Calculated properties

crystal  symmetry  system  method  theoretical smallest direct gap [eV]  experimental value
MgGeN2 (magnesium germanium nitride)  P3m1  uniaxial [0001] strain of -1.5%  TPSS  0.222  MgGeN2 (Pna21): band gap = 4.28 eV (film, optical transmittance)
zinc-blende ZnS  -  -  HSE06@PBE  3.147  band gap = 3.54 eV (sphalerite, 298 K)
HfZrO4 (HZO)  I41/a  -  HSE06@PBE  6.329  -
zinc-blende aluminum phosphide  F-43m  -  B3LYP  4.479  smallest direct gap = 3.62 eV
GaN (gallium nitride)  -  -  GLLB-SC  2.898  band gap = 3.42 eV (wurtzite)
InGa3O6  Cm  under biaxial strain of -0.8% in the (100) plane  HSE06@PBE  3.513  In0.5Ga1.5O3 (alloy, monoclinic beta-Ga2O3 type (dominant), C2/m): band gap = 4.55 eV (film)
Cs2LiAgCl4  P4mm  -  hybrid DFT (HSE06)  4.966  -
2H-silicon carbide  -  under biaxial strain of -1% in the (0001) plane  GW (G0W0 from PBE)  5.129  unstrained SiC (cubic, F-43m): smallest direct gap = 6.0 eV (300 K)
SnGe5N8  Pm  +2.4% biaxial strain in the (001) plane, other dimensions held  DFT (PBE)  1.270  -
Ta2NbVO10  Pm  at 1.5 GPa  PBE+U  1.857  -
Ti4PdPt3Sn4  P-43m  -  hybrid DFT (HSE06)  1.090  -
Cs3RbPt2Cl12  P-4m2  -  hybrid DFT (HSE06)  3.425  -
tetragonal barium titanate  -  (001) plane strained biaxially by -3.6%, remaining dimensions unchanged  rSCAN  2.950  unstrained BaTiO3 (P4mm): smallest direct gap = 3.05 eV (298 K, optical absorption)
In2Al3BN6  P3m1  same cell size and shape as Ga2Al3BN6  hybrid DFT (HSE06)  1.263  -
A-lanthanum oxide  -  +2% uniaxial deformation along [0001], cell otherwise fixed  DFT (r2SCAN)  4.400  La2O3 (C-form, Ia-3): optical gap = 5.6 eV (film, onset of strong absorption, UV absorption edge)
Li2TaNbO6  P4/m  at 6 GPa  HSE06@PBE  4.180  -